DFT results

DFT-PBEsol run on LaIrSi3 in I4mm, -2.25% biaxial strain in the (110) plane, other dimensions held finished: lowest zone-centre optic mode frequency (negative when imaginary) = 118.9 cm-1
DFT-PBE run on CuAg₃I₄ in R3̄m finished: lowest zone-centre optic mode frequency (negative when imaginary) = -39.15 cm-1
DFT-PBEsol run on HfSi₄C₅ in I4̄ finished: lowest zone-centre optic mode frequency (negative when imaginary) = 200.3 cm-1, relative permittivity ε_r (electronic contribution, averaged over directions) = 9.600, long-wavelength index of refraction (isotropic average) = 3.098
CHGNet 0.3.0 (machine-learned potential) run on GeSi₃ in P2₁/m finished: lowest zone-centre optic mode frequency (negative when imaginary) = 49.16 cm-1
DFT (LDA) run on Pt₂OTe, 2D sheet finished: lowest zone-centre optic mode frequency (negative when imaginary) = -152.8 cm-1
DFT-PBEsol run on TiHfB₄ in P6/mmm finished: lowest zone-centre optic mode frequency (negative when imaginary) = 228.8 cm-1
rigid-ion Morse (force field) run on rutile SnO₂ in P4₂/mnm, under 8 GPa pressure finished: lowest zone-centre optic mode frequency (negative when imaginary) = 148.9 cm-1
DFT-PBEsol run on brizziite (NaSbO₃), -1% (0001) biaxial strain finished: lowest zone-centre optic mode frequency (negative when imaginary) = 151.5 cm-1, relative permittivity ε_r (electronic contribution, averaged over directions) = 3.270, long-wavelength index of refraction (isotropic average) = 1.808, extraordinary minus ordinary refractive index = -0.215; vs measured: unstrained NaSbO3 (R-3): refractive index 1.75 (powder, commercial grade, about 95% pure), size of the birefringence 0.21 (at 589 nm, optically negative, rotary compensator)
DFT (r2SCAN) run on 2H-SiGe, -2.4% uniaxial strain parallel to [0001] finished: lowest zone-centre optic mode frequency (negative when imaginary) = 70.63 cm-1
DFT (LDA) run on TiCdPAs in R3m finished: lowest zone-centre optic mode frequency (negative when imaginary) = 49.12 cm-1
PET-OMAD-S+D3(BJ) (machine-learned potential) run on PbSnAs2 in R3m finished: lowest zone-centre optic mode frequency (negative when imaginary) = 23.80 cm-1
DFT (LDA) run on ScInN2 in P4/mmm, +1% uniaxial strain along [110] finished: lowest zone-centre optic mode frequency (negative when imaginary) = 140.9 cm-1
PBE+D4 run on cubic SbK₃ in Fm3̄m finished: lowest zone-centre optic mode frequency (negative when imaginary) = 60.71 cm-1
PET-OMat-S (machine-learned potential) run on Ge₂Sc₂S₂Te₃ in Cm finished: lowest zone-centre optic mode frequency (negative when imaginary) = -119.5 cm-1
MACE-MPA-0 (machine-learned potential) run on SnIn in P6₃/mmc, +1% (112̄0) biaxial strain finished: lowest zone-centre optic mode frequency (negative when imaginary) = 61.13 cm-1
SevenNet-0+D3(BJ) (machine-learned potential) run on gamma-GaSe, -2% (0001) biaxial strain finished: lowest zone-centre optic mode frequency (negative when imaginary) = 41.55 cm-1
DFT-PBEsol run on Al₂CO in P6̄m2, under 3 GPa pressure finished: lowest zone-centre optic mode frequency (negative when imaginary) = 304.3 cm-1, relative permittivity ε_r (electronic contribution, averaged over directions) = 5.249, long-wavelength index of refraction (isotropic average) = 2.291; vs measured: Al2CO (hexagonal, P63mc) at ambient pressure: refractive index 2.16 (at 589 nm, along c)
PET-OMAD-S (machine-learned potential) run on SnSiC₂ in R3m, +2.4% biaxial (0001) strain at constant perpendicular cell length finished: lowest zone-centre optic mode frequency (negative when imaginary) = 168.9 cm-1
DFT-PBE run on HgSiNAs in P3m1 finished: lowest zone-centre optic mode frequency (negative when imaginary) = 51.75 cm-1
DFT-PBEsol run on SiO₂ in I4₁/amd, under 4 GPa pressure finished: lowest zone-centre optic mode frequency (negative when imaginary) = 341.9 cm-1, relative permittivity ε_r (electronic contribution, averaged over directions) = 3.255; vs measured: SiO2 (amorphous) at ambient pressure: electronic permittivity 2.13
SevenNet-0 (machine-learned potential) run on Bi₂S₃, 2D sheet, under an in-plane biaxial strain of +2.4% finished: lowest zone-centre optic mode frequency (negative when imaginary) = 27.83 cm-1
DFT-PBE run on YKS₂ in R3̄m, under 2 GPa pressure finished: lowest zone-centre optic mode frequency (negative when imaginary) = 111.8 cm-1
PET-MAD-S 1.6 (machine-learned potential) run on Sc₂Cl₃Br₃ in Pm finished: lowest zone-centre optic mode frequency (negative when imaginary) = 43.84 cm-1
DFT (r2SCAN) run on MoVN₂ in P3̄m1 finished: lowest zone-centre optic mode frequency (negative when imaginary) = 221.8 cm-1
PET-MAD-S 1.6 (machine-learned potential) run on NbWO₄ in Cmmm, +1.5% (001) biaxial strain finished: lowest zone-centre optic mode frequency (negative when imaginary) = 143.2 cm-1
PET-MAD-S 1.6 (machine-learned potential) run on GeI₂, 2D sheet finished: lowest zone-centre optic mode frequency (negative when imaginary) = 59.14 cm-1
SevenNet-l3i5 (machine-learned potential) run on kieserite-type MgH₂SeO₅ finished: lowest zone-centre optic mode frequency (negative when imaginary) = 64.60 cm-1
DFT-PBE run on ZrMoN2 in R-3m finished: lowest zone-centre optic mode frequency (negative when imaginary) = 102.7 cm-1
SevenNet-0 (machine-learned potential) run on AlGaHf₄C₂ in P6̄m2 finished: lowest zone-centre optic mode frequency (negative when imaginary) = 36.80 cm-1
PET-OMat-S+D3(BJ) (machine-learned potential) run on w-BN in P63mc finished: lowest zone-centre optic mode frequency (negative when imaginary) = 459.3 cm-1
PET-OMat-S (machine-learned potential) run on HfZrSi2O8 in Pmmm, on the lattice of HfZrGe2O8 finished: lowest zone-centre optic mode frequency (negative when imaginary) = -310.1 cm-1
vdW-DF-C09 run on 1T-NbTe2 in P-3m1 finished: lowest zone-centre optic mode frequency (negative when imaginary) = 115.6 cm-1